Calculations on Bi2BrLuO4 [P4/mmm] with r²SCAN yield a computed bandgap of 1.85 eV.

Calculations on gold (Au) (ε_biax = +1.5% in the (110) plane) with BLYP yield a computed bandgap of 0.00 eV. Experiment gives unstrained Au (Fm-3m) a band gap of 0 eV (a metal, no gap).

Calculations on fluorite cadmium difluoride [Fm-3m] (at 10 GPa) with LDA yield a computed bandgap of 3.25 eV. Measurements on CdF2 (Fm-3m) at ambient pressure find a band gap of 8.0 eV (approximate value).

With GW (G₀W₀@PBE), we obtain for rock-salt lithium chloride [Fm-3m] a computed bandgap of 9.04 eV. In experiments on it, the band gap is 9.5 eV (rock-salt, approximate).

Calculations on kotulskite (PdTe) [P63/mmc] (at 2 GPa) with PBEsol yield a computed bandgap of 0.00 eV. When PdTe (P63/mmc) at ambient pressure is measured, the band gap is 0 eV (a metal, no gap).

With HSE06@PBE, we obtain for alpha-cesium hydrogen fluoride a computed bandgap of 8.71 eV.

Calculations on α-elemental chromium with AM05 (remark: doubtful) yield a computed bandgap of 0.00 eV. Measurements on it find a band gap of 0 eV (a metal, no gap).

Calculations on copper (Cu) (-2.4% biaxial (001) strain at constant perpendicular cell length) with r²SCAN yield a computed bandgap of 0.00 eV. Experimentally, unstrained Cu (Fm-3m) has a band gap of 0 eV (a metal, no gap).